Computed values

Sr$_3$Ge$_2$O$_7$ (space group I4/mmm) was studied in r²SCAN, where its average volume per atom equals 12.2 Å³/atom.
Within r²SCAN, spinel Mn$_2$CdO$_4$ is found to have an average volume per atom of 11.9 Å³/atom.
Au$_4$PdSr (space group P$\bar{6}$m2) was studied in r²SCAN, where its average volume per atom equals 20.7 Å³/atom.
orthorhombic CuS (space group Cmcm) was studied in r²SCAN, where its average volume per atom equals 16.8 Å³/atom. In experiments on CuS (Cmcm), the volume is 16.71 Å³/atom (8 K, diffraction).
GeTe (space group Pnma) was studied in r2SCAN+D4, where its average volume per atom equals 28.7 Å³/atom. Measurements on GeTe (Fm-3m) find a volume of 26.81 Å³/atom (diffraction).
Within r²SCAN, ScY$_7$O$_{12}$ (space group C2/c) is found to have an average volume per atom of 14.5 Å³/atom.
IrGeAs (space group Pmn2$_1$) was studied in r²SCAN, where its average volume per atom equals 17.1 Å³/atom.
pyrite-type GeN$_2$ was studied in r²SCAN, where its average volume per atom equals 8.5 Å³/atom.
Within r2SCAN+rVV10, ZrSiSe (space group P4/nmm) is found to have an average volume per atom of 18.5 Å³/atom. Measurements on ZrSiSe (P4/nmm) find a volume of 18.30 Å³/atom (diffraction).
AlB$_2$ (space group P6/mmm) was studied in r2SCAN+rVV10, where its average volume per atom equals 8.4 Å³/atom.
Within r²SCAN, CdI2-type YbI$_2$ is found to have an average volume per atom of 41.8 Å³/atom.
Al$_{14}$Sr$_{12}$O$_{33}$ (space group I$\bar{4}$) was studied in PBE0, where its average volume per atom equals 15.8 Å³/atom.
Within optB86b-vdW, Mg2ZrN2 (space group P-3m1) is found to have an average volume per atom of 13.6 Å³/atom.
HgTm$_4$S$_2$ (space group Cmcm) was studied in r²SCAN, where its average volume per atom equals 23.2 Å³/atom.
Within r2SCAN+rVV10, foordite Nb$_2$SnO$_6$ is found to have an average volume per atom of 12.8 Å³/atom. As measured, it has a volume of 12.87 Å³/atom (diffraction).
AuMgCuSiTe$_4$ (space group I$\bar{4}$) was studied in HSE06+D3, where its average volume per atom equals 27.7 Å³/atom.
Cd$_2$SrSb$_2$ (space group P$\bar{3}$m1) was studied in r2SCAN+rVV10, where its average volume per atom equals 30.2 Å³/atom. Measurements on Cd2SrSb2 (P-3m1) find a volume of 30.04 Å³/atom (diffraction).
Within r²SCAN, CdPtSr (space group Pnma) is found to have an average volume per atom of 24.3 Å³/atom. Measurements on it find a volume of 24.41 Å³/atom (298 K, diffraction).
Zr2Hg (space group I4/mmm) was studied in r²SCAN, where its average volume per atom equals 22.1 Å³/atom.
Within r²SCAN, Cd$_5$AuCa$_2$ (space group Amm2) (nonmagnetic calculation) is found to have an average volume per atom of 24.0 Å³/atom.
Pd$_4$Sr$_2$As$_3$ (space group I$\bar{4}$m2) was studied in r²SCAN, where its average volume per atom equals 20.8 Å³/atom.
ZrCr2 (space group Cmcm) was studied in r²SCAN, where its average volume per atom equals 16.6 Å³/atom. Measurements on ZrCr2 (Fd-3m) find a volume of 15.65 Å³/atom (diffraction).
Within PBEsol, ordered Cu$_2$Sn$_{0.5}$Ge$_{0.5}$ (space group Cmcm) is found to have an average volume per atom of 14.2 Å³/atom.
Within r²SCAN, NaMgAs (space group P4/nmm) is found to have an average volume per atom of 22.9 Å³/atom. In the lab, it shows a volume of 23.26 Å³/atom (diffraction).
CdAuPr (space group P$\bar{6}$2m) was studied in r²SCAN, where its average volume per atom equals 24.5 Å³/atom.
YTlS$_2$ (space group R$\bar{3}$m) was studied in r2SCAN+rVV10, where its average volume per atom equals 25.8 Å³/atom.
Within r²SCAN, In$_4$ScLi$_3$ (space group R$\bar{3}$m) is found to have an average volume per atom of 20.2 Å³/atom.
Within r2SCAN+rVV10, Al4SiO8 (space group C2/m) is found to have an average volume per atom of 9.4 Å³/atom.
Within r²SCAN, GaLuO$_3$ (space group P6$_3$cm) is found to have an average volume per atom of 11.9 Å³/atom.
Within HSE06, Li3AgS2 (space group Ibam) is found to have an average volume per atom of 17.3 Å³/atom.
Ga$_2$SrO$_4$ (space group P2$_1$/m) was studied in r²SCAN, where its average volume per atom equals 12.2 Å³/atom. As measured, Ga2SrO4 (P21/c) has a volume of 14.42 Å³/atom (diffraction).
Within r2SCAN+rVV10, MgY$_5$Te$_4$ (space group I4/m) is found to have an average volume per atom of 29.2 Å³/atom.